Calculated properties

As measured, unstrained Mg (hcp, P63/mmc) has a highest zone-centre phonon of 7.23 THz (290 K, Γ3+ mode, from force-constant fit to measured phonon data).
Q: What does rVV10 give for hcp Mg (P63/mmc) (-3.6% biaxial strain in the (11-20) plane) (remark: without LO-TO splitting)?
A: The ω_max(Γ) is 291 1/cm.

Task: estimate the CHGNet 0.3.0 (machine-learned potential) result for an ultrathin sheet of Sb₂Te₃ (remark: without LO-TO splitting).
Answer: ω_max(Γ) 116 1/cm

Q: What does DFT (PBE) give for Ag₃Bi (Pm-3m, No. 221) (remark: without LO-TO splitting)?
A: The ω_max(Γ) is 116 1/cm.

Task: estimate the rev-vdW-DF2 result for Al2NP (P-6m2) (remark: without LO-TO splitting).
Answer: ω_max(Γ) 735 1/cm

Q: What does PBEsol+D3(BJ)-ATM give for In₂PSb (P-4m2, No. 115) (remark: without LO-TO splitting)?
A: The ω_max(Γ) is 290 1/cm.

As measured, unstrained ZnTe (zinc blende, F-43m) has a highest zone-centre phonon of 177 cm⁻¹ (single crystal, 300 K, off-resonance Raman).
Task: estimate the BLYP+D3 result for ZnTe (+1.2% equibiaxial strain in (001)) (remark: without LO-TO splitting).
Answer: ω_max(Γ) 178 1/cm

Task: estimate the DFT-LDA result for HgCdSeTe (R3m) (on the lattice of HgZnSeTe) (remark: without LO-TO splitting).
Answer: ω_max(Γ) 206 1/cm

Q: What does DFT (PBEsol) give for NiH (Fm-3m, No. 225) (remark: without LO-TO splitting)?
A: The ω_max(Γ) is 603 1/cm.

Task: estimate the DFT (PBEsol) result for L12 FeNi3 (Pm-3m) (remark: without LO-TO splitting).
Answer: ω_max(Γ) 286 1/cm

In experiments on unstrained SnS2 (P-3m1), the highest zone-centre phonon is 339 cm⁻¹ (single crystal, room-temperature far-infrared reflectivity).
Q: What does vdW-DF-cx give for 2H-SnS₂ (under +3.6% shear between [1-100] and [0001]) (remark: without LO-TO splitting)?
A: The ω_max(Γ) is 330 1/cm.

Measurements on unstrained CoSi (P213) find a highest zone-centre phonon of 420 cm⁻¹ (single crystal, infrared reflectivity).
Task: estimate the MACE-MPA-0 (machine-learned potential) result for B20 CoSi (+2.4% equibiaxial strain in (001)) (remark: without LO-TO splitting).
Answer: ω_max(Γ) 400 1/cm

Q: What does PET-OMat-S (machine-learned potential) give for Pd₂FeCo (Pmm2, No. 25) (remark: without LO-TO splitting)?
A: The ω_max(Γ) is 229 1/cm.

As measured, unstrained HgSe (F-43m) has a highest zone-centre phonon of 133 cm⁻¹ (90 K, Raman scattering).
Q: What does DFT (PBEsol) give for cinnabar-type HgSe (P3₁21, No. 152) (+4.5% equibiaxial strain in (10-10)) (remark: without LO-TO splitting)?
A: The ω_max(Γ) is 214 1/cm.

Task: estimate the r2SCAN meta-GGA result for NiAs-type TiS (+2.25% equibiaxial strain in (0001)) (remark: without LO-TO splitting).
Answer: ω_max(Γ) 343 1/cm

Task: estimate the PBE+U result for NiNaF₃ (Pm-3m, No. 221) (remark: doubtful; without LO-TO splitting).
Answer: ω_max(Γ) 485 1/cm

Q: What does PET-MAD-S 1.6 (machine-learned potential) give for CoNi₃Si₈ (Pmmm, No. 47) (+2% equibiaxial strain in (001)) (remark: without LO-TO splitting)?
A: The ω_max(Γ) is 391 1/cm.